Calculated properties

compound	symmetry	case	method	remark	result	lab value
hexagonal Zr₃Rh₂Ga₄	P-6, #174	external pressure of 8 GPa	r2SCAN+SOC	-	volume 16.3 Å³/atom	-
Na3BiAs6Se12	P-3	-	PBEsol	-	hole effective mass (harmonic mean over directions) 0.652 m0	-
chalcopyrite copper gallium telluride	-	-1.5% uniaxial deformation along [100]	PBE0	-	computed bandgap 1.91 eV	unstrained CuGaTe2 (chalcopyrite, I-42d): band gap 1.23 eV
GaB₃N₂P₂	-	two-dimensional (2D) nanosheet, -2% in-plane uniaxial strain perpendicular to the shortest lattice vector	PBEsol	-	energy difference ΔE with respect to the unstrained lattice 5.112 meV/atom; in-plane uniaxial stress (+ tensile, − compressive) -4.014 N/m	-
NbMoO5	P4/nmm	-	PBEsol	-	formation energy -2.33 eV/atom	-
tetragonal AuCu₂AsSe₄	P-42m, #111	-	PBEsol	-	volume 19.7 Å³/atom	-
hexagonal Nb₃GeO₆	P6₃22, #182	-0.8% (0001) biaxial strain	LDA	-	density of states within about 0.4 eV of the Fermi energy 0.414 states/eV per atom	-
hexagonal Fe₂Co₇	P-62m, #189	-	PBEsol	-	volume 10.5 Å³/atom	-
monoclinic ZrPt₂S₆	C2/m, #12	-1% uniaxial deformation along [010]	TASK	-	computed direct gap Eg,dir 1.686 eV	-
1T-niobium diselenide	-	-	rVV10	-	volume 22.6 Å³/atom	NbSe2 (P-6m2): volume 21.56 Å³/atom (diffraction)
monoclinic ordered ZnInAsSe₀.₅S₀.₅	Pm, #6	[100]–[010] shear strain: +2.25%	PBEsol	-	optical reflectance for 589 nm light 33.83 %; refractive index at a wavelength of 589 nm 3.677; k (589 nm) 0.595; refractive index at a wavelength of 193 nm 1.589; k (193 nm) 2.198	-
tetragonal CsCuF₄	P4/mmm, #123	-	PBEsol	-	refractive index at a wavelength of 589 nm 1.017; refractive index at a wavelength of 193 nm 1.433; k (193 nm) 0.019	-
BaHo2Ni2O7	C2/m	-	PBE+U	-	volume 12.4 Å³/atom	-
cubic CaLa₂O₄	Fd-3m, #227	-	BEEF-vdW	-	computed direct gap Eg,dir 4.132 eV	-
MgSnH6	P312	-	PBEsol	doubtful	εs 14.5	-
orthorhombic iodine	-	-	HSE06+D3	-	computed direct gap Eg,dir 2.180 eV; hole effective mass (harmonic mean over directions) 0.366 m0	band gap 1.3 eV
CaC2-type yttrium dicarbide	-	+2% [110] uniaxial strain, lateral dimensions fixed	LDA	-	density of states within about 0.2 eV of the Fermi energy 0.240 states/eV per atom; average Fermi velocity 9.810 10⁵ m/s; energy difference ΔE with respect to the unstrained lattice 3.812 meV/atom; uniaxial stress (tension positive) 4.621 GPa	-
orthorhombic PbSnS₂	Amm2, #38	+1% (001) biaxial strain	rSCAN	-	me* 0.22 m0	-
tetragonal WNi₂	I4/mmm, #139	-	HSE06	-	lowest zone-center optical phonon frequency (negative if imaginary) 141.8 cm^-1	-
CIF3	Cmc21	+1.5% biaxial strain in the (010) plane, other dimensions held	PBEsol+D3	-	computed direct gap Eg,dir 3.085 eV	-
orthorhombic Ti₂VSi₃	Amm2, #38	-0.5% (010) biaxial strain	r2SCAN	-	volume 13.8 Å³/atom	-
orthorhombic W₂MoCo₃	Pmm2, #25	-2.4% (010) biaxial strain	HSE06	-	energy difference ΔE with respect to the unstrained lattice 17.12 meV/atom; average of the two in-plane principal stresses (tension taken as positive) -8.864 GPa	-
AlGaTa2O8	Cm	-	TPSS	-	computed direct gap Eg,dir 4.563 eV	-
trigonal AlSiO₃	P-31m, #162	+1% uniaxial deformation along [1-100]	SevenNet-l3i5+D3(BJ) (machine-learned potential)	-	energy difference ΔE with respect to the unstrained lattice 0.982 meV/atom; uniaxial stress (tension positive) 2.834 GPa	-